Simulation summary

We ran PBE on HfIn2MgO6 [No. 187] and found that its V/N is 13 Å³/atom.

We ran PBEsol on 21R-CSi (-3% uniaxial strain along [1-100], other dimensions held) and found that its E_strained − E_unstrained is 14.98 meV atom⁻¹ and its tension-positive uniaxial stress is -15.65 GPa.

When Al2AsGaSb2 [No. 44] (+1.5% biaxial strain in the (001) plane, other dimensions held) is calculated with CHGNet 0.3.0 (machine-learned potential), the E_strained − E_unstrained is 2.680 meV atom⁻¹ and the avg. in-plane stress (+ = tension) is 1.083 GPa.

We ran r2SCAN on Mg2PbS4Sn [No. 65] and found that its V/N is 22 Å³/atom.

We ran PBEsol on O8V3W [No. 12] and found that its V/N is 10 Å³/atom.

When HgTe [P3221] (+1% biaxial strain in the (0001) plane) is calculated with PBEsol, the lowest Γ-point phonon frequency excluding acoustic modes (imaginary reported as negative) is 34.77 cm⁻¹.

We ran r2SCAN on cubic perovskite BaGeO3 [Pm-3m] (at 4 GPa) and found that its V/N is 12 Å³/atom.

When Ta4Co7Ni [C2/m] is calculated with PET-OMat-S (machine-learned potential), the isotropic shear modulus μ (Hill approximation) is 113.3 GPa, the E_Hill is 289.4 GPa, the VRH Poisson's ratio is 0.277, the polycrystalline longitudinal sound velocity is 5.298 km s⁻¹, the polycrystalline transverse sound velocity is 2.945 km s⁻¹ and the Debye temperature from elastic constants is 419.0 K.

When AuNiSi4 [No. 123] is calculated with PET-OMat-S (machine-learned potential), the V/N is 16 Å³/atom.

We ran r2SCAN on wurtzite AsIn and found that its V/N is 29 Å³/atom. Experimentally, AsIn (F-43m) has a volume of 27.79 Å³/atom (diffraction).

We ran LDA on CdZnAsI [R3m] and found that its V/N is 28 Å³/atom.

When layered hexagonal AlN [No. 194] is calculated with PET-OMat-S (machine-learned potential), the K0 is 200 GPa. Measurements on AlN (P63mc) find a bulk modulus of 205 GPa.

We ran LDA on ordered Ba0.5Sr0.5ZrO3 [No. 38] (remark: doubtful: it includes the strain energy of another functional's geometry) and found that its ΔEf is -3.7 eV/atom.

When ClO4Rb [No. 216] is calculated with PBE+D3(BJ), the V/N is 19 Å³/atom. In the lab, it shows a volume of 18.65 Å³/atom (diffraction).

When SC16 AsGa (+1.5% biaxial strain in the (111) plane) is calculated with LDA, the V/N is 21 Å³/atom. Experiment gives unstrained AsGa (F-43m) a volume of 22.59 Å³/atom (diffraction).

We ran PET-MAD-S 1.6 (machine-learned potential) on Au10BaLa [No. 47] and found that its K0 is 93 GPa.

We ran optB88-vdW on AlGa2N3 [No. 42] and found that its ΔEf is -0.7 eV/atom.

When MgO [Fm-3m] is calculated with WC, the isotropic shear modulus μ (Hill approximation) is 124.7 GPa, the E_Hill is 290.8 GPa, the VRH Poisson's ratio is 0.166, the polycrystalline longitudinal sound velocity is 9.414 km s⁻¹, the polycrystalline transverse sound velocity is 5.958 km s⁻¹ and the Debye temperature from elastic constants is 920.5 K. Measurements on it find a shear modulus of 131 GPa (periclase, 298 K, isotropic aggregate (VRH)), a Young's modulus of 310 GPa (ceramic, typical value), a Poisson's ratio of 0.184 (rock salt, 293 K, Hill average of single-crystal constants, resonance), a longitudinal speed of sound of 9.57 km/s, a transverse speed of sound of 6.05 km/s (Voigt-Reuss-Hill average of measured elastic constants) and a Debye temperature of 946 K (periclase, single crystal).

When CGe5Si4Sn2 [No. 8] is calculated with GFN1-xTB (tight binding), the lowest Γ-point phonon frequency excluding acoustic modes (imaginary reported as negative) is -36.55 cm⁻¹.

When Ta2O5 [Pmmn] (+1.5% uniaxial strain along [010]) is calculated with PBEsol, the maximum first-shell Ta–neighbour separation r_max is 2.227 angstrom and the strain averaged over the two transverse directions is -0.433 %.

When PdPtI4 [Pc] is calculated with PBEsol, the V/N is 31 Å³/atom.

We ran r2SCAN on ordered Al0.25In0.5Ga0.25N [No. 8] (remark: doubtful: it includes the strain energy of another functional's geometry) and found that its ΔEf is -0.6 eV/atom.

When AlGaNP [No. 156] (+1.6% biaxial strain in the (0001) plane) is calculated with PBE+D3(BJ), the theoretical Eg is 0.0 eV.

When ZrAl2 [Fd-3m] is calculated with PET-OMat-S (machine-learned potential), the lowest Γ-point phonon frequency excluding acoustic modes (imaginary reported as negative) is 152.5 cm⁻¹.

When Nb3O8Ti [No. 65] is calculated with optB88-vdW, the near-Fermi-level density of states (DOS, window half-width ≈ 0.4 eV) is 0.438 states/eV per atom.

When CNa6S [No. 47] is calculated with WC, the ΔEf is 0.1 eV/atom.

We ran PBEsol on ordered PbZr0.5Ti0.5O3 [No. 99] (-3% biaxial strain in the (001) plane) and found that its harmonic mean of the directional hole effective masses is 0.491 m₀, its E_strained − E_unstrained is 10.50 meV atom⁻¹ and its avg. in-plane stress (+ = tension) is -3.580 GPa.

When BiKO6Zr2 [No. 25] (+3.6% uniaxial strain along [010], other dimensions held) is calculated with PBE (remark: doubtful), the me* is 1.37 m₀.

We ran PBE on O9Pb3Ti2Zr [No. 99] and found that its V/N is 14 Å³/atom.

We ran PBEsol on CoPt2NiAl4 [Amm2] (+1.5% biaxial strain in the (001) plane) and found that its maximum first-shell Al–neighbour separation r_max is 3.129 angstrom and its relative change in the (001) interplanar spacing is -1.653 %.

When ε-FeSi [P213] (+2.4% uniaxial strain along [001]) is calculated with HSE06 (remark: doubtful: the step to a band edge, which was taken from another method's bands, may not hold here), the theoretical minimum direct energy gap is 1.407 eV. Experimentally, unstrained FeSi (P213) has a smallest direct gap of 0.08 eV (single crystal, 4.2 K, infrared reflectivity and THz spectroscopy).

When MnO4V [No. 14] (+2.4% biaxial strain in the (010) plane) is calculated with LDA, the net magnetic moment μ is 0.6 μ_B/atom.